Simulation summary

When BeZrTe in P-3m1 is calculated with r2SCAN, the E_form is -0.5 eV/atom. We ran r2SCAN on LT-TiPtGe and found that its E_form is -1.0 eV/atom. When dichromium carbide in Pnnm is calculated with r2SCAN, the E_form is 0.0 eV/atom. When Sr3MnV2O8 in P21 is calculated with r2SCAN+U, the E_form is -2.8 eV/atom. When CaGa2AlON3 in P63mc is calculated with r2SCAN, the E_form is -1.5 eV/atom. When ReAlGe in P4/nmm is calculated with r2SCAN, the E_form is -0.2 eV/atom. We ran HSE06 on LiZrPtGa in F-43m and found that its E_form is -1.0 eV/atom. Measurements on ZrBr2 (trigonal) find a formation enthalpy of -404.6 kJ/mol (298 K). We ran HSE06+D3 on ZrBr2 in P63/mmc and found that its E_form is -1.5 eV/atom. We ran r2SCAN+U on SrCaV4O8 in C2 and found that its E_form is -2.8 eV/atom. When IrPdPt in P4/nmm is calculated with r2SCAN+rVV10, the E_form is 0.0 eV/atom. We ran r2SCAN on chalcopyrite magnesium silicon nitride and found that its E_form is -1.3 eV/atom. When ZnBe7O8 in P-42m is calculated with r2SCAN, the E_form is -2.7 eV/atom. We ran PBEsol on KNaLiAs in R3m and found that its E_form is -0.4 eV/atom. We ran r2SCAN+rVV10 on CaPb4Te5 in C2/m and found that its E_form is -0.8 eV/atom. We ran r2SCAN+U on Lu2Bi2Ti3O12 in P21/c and found that its E_form is -3.0 eV/atom. We ran r2SCAN on ZrN2 in I4/mcm and found that its E_form is -1.0 eV/atom. When BeCdSn2P4 in I-4 is calculated with HSE06, the E_form is -0.2 eV/atom. When Sc2WOs3 in P63/mmc is calculated with LDA, the E_form is -0.3 eV/atom. We ran HSE06 on ZnSn2Te in R3m and found that its E_form is -0.2 eV/atom. When LuCuO2 in Pnma is calculated with r2SCAN, the E_form is -2.5 eV/atom. In experiments on Zn3P2 (P42/nmc), the formation enthalpy is -38 kcal/mol, or -0.33 eV/atom (298 K). We ran r2SCAN on tetragonal trizinc diphosphide and found that its E_form is -0.3 eV/atom. We ran r2SCAN on ordered CdSe0.5S0.5 in Pna21 and found that its E_form is -0.8 eV/atom. When RaCu2O4 in P4/mnc is calculated with r2SCAN+U, the E_form is -1.3 eV/atom. When TlCuO2 in Cmcm is calculated with r2SCAN+U, the E_form is -0.7 eV/atom. When Ba3GaN3 in P21/c is calculated with HSEsol, the E_form is -0.6 eV/atom. When PZT 75/25 in R3c is calculated with r2SCAN, the E_form is -2.7 eV/atom. We ran r2SCAN on AlSi3C3N in P3m1 (spin-paired calculation) and found that its E_form is -0.6 eV/atom. When Ta7Co8AlGe8 in F-43m is calculated with r2SCAN, the E_form is -0.4 eV/atom. Experimentally, MgNb2O6 (Pbcn) has a formation enthalpy of -2576 kJ/mol (powder, DSC heat of reaction of MgO with Nb2O5). When columbite-type magnesium metaniobate is calculated with r2SCAN, the E_form is -3.0 eV/atom. When Sc4N3 in C2/m is calculated with r2SCAN, the E_form is -1.9 eV/atom. We ran r2SCAN on CaIn4Pb5 in Cmmm and found that its E_form is -0.1 eV/atom. We ran r2SCAN on Sc4TiO8 in Amm2 and found that its E_form is -3.7 eV/atom.